Within DFT-PBE, monoclinic V4Cu2O11 (C2/m, no. 12) is found to have a volume of 11.5 Å^3/atom.
tetragonal RuHfSr2O6 (I4/m, no. 87) was studied in SevenNet-0 (machine-learned potential), where its volume equals 13.2 Å^3/atom.
tetragonal SnBrCl (P4/nmm, no. 129) was studied in DFT (LDA), where its volume equals 28.1 Å^3/atom.
rhombohedral P4Te3 (R-3m, no. 166) was studied in DFT (LDA), where its volume equals 21.7 Å^3/atom.
hexagonal AlSc2P3 (P-6m2, no. 187) was studied in optB88-vdW, where its volume equals 18.4 Å^3/atom.
rhombohedral Al4NiRhRu2 (R-3m, no. 166) was studied in PET-OMat-S (machine-learned potential), where its volume equals 13.1 Å^3/atom.
cubic In4ZnCdO8 (F-43m, no. 216) (-1% isotropic strain within the (110) plane) was studied in DFT-PBEsol, where its volume equals 13.1 Å^3/atom.
trigonal ZnCaO2 (P3m1, no. 156) (-2% isotropic strain within the (0001) plane) was studied in DFT-PBEsol, where its volume equals 11.2 Å^3/atom.
Within DFT-PBEsol, rhombohedral PbB2GeO6 (R-3, no. 148) is found to have a volume of 11.0 Å^3/atom.
orthorhombic ZnGeO2 (Cmc21, no. 36) was studied in DFT-PBEsol, where its volume equals 11.6 Å^3/atom.
rhombohedral CuIr (R-3m, no. 166) was studied in DFT-PBEsol, where its volume equals 12.9 Å^3/atom.
cubic PbTh (Pm-3m, no. 221) was studied in BLYP, where its volume equals 32.8 Å^3/atom. Experimentally, PbTh (I41/amd) has a volume of 29.15 Å³/atom (diffraction).
Within DFT (r2SCAN), Ta2Al3C4 (P63/mmc) is found to have a volume of 11.1 Å^3/atom.
trigonal Hg3S2Se (P3m1, no. 156) (pressure: 2 GPa) was studied in PET-OMAD-S (machine-learned potential), where its volume equals 25.6 Å^3/atom.
Within DFT-PBE, alpha-Ti (P63/mmc) is found to have a volume of 17.4 Å^3/atom. As measured, Ti (P63/mmc) has a volume of 17.66 Å³/atom (diffraction).
Within PBE+D3(BJ), rosiaite-type strontium metaantimonate is found to have a volume of 15.0 Å^3/atom. When SrSb2O6 (P-31m) is measured, the volume is 14.35 Å³/atom (294 K, diffraction).